{"formula": "Be2CuP2N5", "sg": "Cmc2_1", "xc": "r2SCAN+rVV10", "volume [A^3/atom]": 8.5}
{"formula": "rubidium hafnium tantalum nitride RbHf4Ta2N9", "sg": "P-1", "xc": "DFT-r2SCAN", "volume [A^3/atom]": 16.2}
{"formula": "Ga2Hf3Ge2SiTe", "sg": "I-4m2", "xc": "r2SCAN+rVV10", "volume [A^3/atom]": 18.4}
{"formula": "Ni3CuAl6 intermetallic", "sg": "P3m1", "xc": "DFT-r2SCAN", "volume [A^3/atom]": 13.7}
{"formula": "Ni23Ge6Se4", "sg": "C222", "xc": "r2SCAN+rVV10", "volume [A^3/atom]": 12.4}
{"formula": "Sn2Zn2MgLi2S8", "sg": "P-4", "xc": "DFT-r2SCAN", "volume [A^3/atom]": 22.2}
{"formula": "lanthanum gadolinium oxide La2Gd4O9", "sg": "C2/m", "xc": "DFT-r2SCAN", "volume [A^3/atom]": 14.9}
{"formula": "nickel iridium aluminum silicide Ni8IrAl8Si2", "sg": "R-3m", "xc": "DFT-PBEsol", "volume [A^3/atom]": 12.2}
{"formula": "barium cobalt germanide BaCo2Ge2", "sg": "I4/mmm", "xc": "DFT-r2SCAN", "volume [A^3/atom]": 20.2}
{"formula": "hcp titanium", "xc": "DFT-r2SCAN", "volume [A^3/atom]": 17.3, "experiment": "volume 17.66 Å³/atom (diffraction)"}
{"formula": "lithium barium cadmium oxide Li6BaCd2O6", "sg": "R-3", "xc": "DFT-PBEsol", "volume [A^3/atom]": 11.1}
{"formula": "Si3CO4", "sg": "Cmcm", "xc": "DFT-r2SCAN", "volume [A^3/atom]": 12.0}
{"formula": "ScNiRhIn intermetallic", "sg": "F-43m", "xc": "DFT-r2SCAN", "volume [A^3/atom]": 15.9}
{"formula": "ordered LaCuTe1.5Se0.5", "sg": "P-1", "xc": "DFT-r2SCAN", "volume [A^3/atom]": 26.8}
{"formula": "tungsten gallium boride W2GaB2", "sg": "Pmmn", "xc": "DFT-r2SCAN", "volume [A^3/atom]": 11.1}
{"formula": "AlY2GeSi", "sg": "Imm2", "xc": "DFT-r2SCAN", "volume [A^3/atom]": 20.9}
{"formula": "TaNb2Re3 intermetallic", "sg": "Cmmm", "xc": "DFT-r2SCAN", "volume [A^3/atom]": 16.2}
{"formula": "Zn3SeS2", "sg": "Cc", "xc": "DFT-HSE06", "volume [A^3/atom]": 21.0}
{"formula": "Co2CuTe", "sg": "P4mm", "xc": "DFT-r2SCAN", "volume [A^3/atom]": 17.0}
{"formula": "Mn2Fe6N9H", "sg": "R3m", "xc": "DFT-r2SCAN", "volume [A^3/atom]": 10.2}
{"formula": "Li2Ga5Se8", "sg": "P-4", "xc": "r2SCAN+rVV10", "volume [A^3/atom]": 24.4}
{"formula": "V7HfGd7SiO32", "sg": "Fmm2", "xc": "DFT-HSE06", "volume [A^3/atom]": 13.7}
{"formula": "calcium silver tin phosphide Ca3Ag2Sn2P4", "sg": "P-3m1", "xc": "r2SCAN+rVV10", "volume [A^3/atom]": 23.4}
{"formula": "Sr6O5Cl2", "sg": "R-3m", "xc": "r2SCAN+rVV10", "volume [A^3/atom]": 19.6}